First-principles data

Calculations on PdAsS [Pca21] with r2SCAN yield a calculated bandgap of 0.00 eV.
Calculations on Si2As2Te [Imm2, no. 44] with HSE06 yield a calculated bandgap of 0.53 eV.
With DD-RSH-CAM with spin-orbit coupling, we obtain for tetragonal BiOBr [P4/nmm] a calculated bandgap of 3.13 eV. In experiments on BiOBr (P4/nmm), the optical gap is 2.64 eV (powder, indirect, diffuse reflectance Tauc plot).
With HSE06, we obtain for NaAcS2 [R-3m, no. 166] a calculated bandgap of 3.69 eV.
Calculations on Li2MgSe2 [P-3m1, no. 164] with HSE06 yield a calculated bandgap of 3.79 eV.
With HSE06, we obtain for SrB2Se2S2 [Cc, no. 9] a calculated bandgap of 2.90 eV.
Calculations on KSrGaH6 [F-43m, no. 216] with HSE06 yield a calculated bandgap of 2.71 eV.
Calculations on PbSn2Cl6 [P212121, no. 19] with HSE06 yield a calculated bandgap of 4.02 eV.
With PBEsol, we obtain for AcCuBi2 [P4/nmm, no. 129] a calculated bandgap of 0.00 eV.
With HSE06, we obtain for Ca2BeAsP [Cmc21, no. 36] a calculated bandgap of 0.26 eV.
Calculations on Cs2NaBiBr6 [I4/m, no. 87] with HSE06 yield a calculated bandgap of 3.97 eV.
With r2SCAN, we obtain for SrIrPb3 [I4mm, no. 107] a calculated bandgap of 0.00 eV.
With HSE06, we obtain for ZnCN2 [I-4m2, no. 119] a calculated bandgap of 4.28 eV. Experiment gives ZnCN2 (I-42d) a band gap of 4.32 eV (indirect gap).
Calculations on β-SnS [Cmcm] with evGW0 yield a calculated bandgap of 0.63 eV. In experiments on SnS (orthorhombic, Pnma), the band gap is 1.08 eV.
Calculations on InAsO4 [I-4, no. 82] with r²SCAN+rVV10 yield a calculated bandgap of 3.41 eV.
With HSE06, we obtain for TlAuCl4 [P4/mcc, no. 124] a calculated bandgap of 1.75 eV.
Calculations on FrUTaO6 [P21, no. 4] (no spin) with r2SCAN yield a calculated bandgap of 2.01 eV.
With HSE06, we obtain for YbMg2Sb2 [P-3m1, no. 164] a calculated bandgap of 0.84 eV.
Calculations on BSCl [P21/c, no. 14] with HSE06 yield a calculated bandgap of 4.82 eV.
Calculations on NaGeNbO5 [Cc, no. 9] with HSE06 yield a calculated bandgap of 4.77 eV.
Calculations on Cs2PaTaO6 [Fm-3m] with HSE06 yield a calculated bandgap of 4.44 eV.
Calculations on RbTlCrO4 [Pnma, no. 62] with r²SCAN+rVV10 yield a calculated bandgap of 2.72 eV.
With DD-r²SCANH with spin-orbit coupling, we obtain for Cu3VO4 [I-42m, no. 121] a calculated bandgap of 1.32 eV. When Cu3VO4 (I-42m) is measured, the optical gap is 1.17 eV (roughly, at an unstated temperature, by diffuse reflectance, on a powder).
Calculations on α-CuAlCl4 with HSE06 yield a calculated bandgap of 4.56 eV. In experiments on CuAlCl4 (P-42c), the optical gap is 4.39 eV (powder, diffuse reflectance).
Calculations on CsAc2CuSeS3 [Cmcm] with HSE06 yield a calculated bandgap of 2.12 eV.
Calculations on Rb2HgS2 [I4/mmm] with HSE06 yield a calculated bandgap of 3.06 eV.
Calculations on Cs2NaSbS4 [I-42m, no. 121] with GW (G0W0 from r²SCAN) yield a calculated bandgap of 4.35 eV.
With HSE06, we obtain for ferroelectric LiTaO3 [R3c] a calculated bandgap of 5.42 eV. In the lab, it shows a band gap of 4.7 eV.
Calculations on ordered Cd0.5Zn0.5Se [R3m, no. 160] with HSE06 yield a calculated bandgap of 1.67 eV. Measurements on Cd0.5Zn0.5Se (alloy, F-43m) find a band gap of 2.1 eV (experimental value quoted from Adachi's 2009 compilation).
Calculations on Hg3Te2Cl2 [I213, no. 199] with DD-r²SCANH with spin-orbit coupling yield a calculated bandgap of 2.93 eV. Experimentally, it has a band gap of 3.0 eV.
Calculations on K3P11 [R32, no. 155] with r²SCAN+rVV10 yield a calculated bandgap of 1.99 eV.
With r2SCAN, we obtain for KTaOCl4 [C2/m, no. 12] a calculated bandgap of 3.39 eV.